DFT results

DFT (PBEsol) predicts that cubic perovskite BaRuO3 (space group Pm-3m) (at 6 GPa) has a lattice parameter a of 3.931 Å, a density ρ of 7.828 g/cm3, an average nearest-neighbor distance of 2.128 Å, a shortest center-to-vertex distance in the Ru coordination polyhedron of 1.966 Å, a largest Ru–ligand distance in the first coordination shell of 1.966 Å and a ΔV/V0 of -2.979 %. In the lab, BaRuO3 (Pm-3m) at ambient pressure shows a = 4.006 Å (powder X-ray diffraction).
SevenNet-l3i5 (machine-learned potential) gives Be2Cl6Zn (space group C222) a frequency of the lowest Γ-point optical mode (negative values denote imaginary frequencies) of -67.52 cm⁻¹.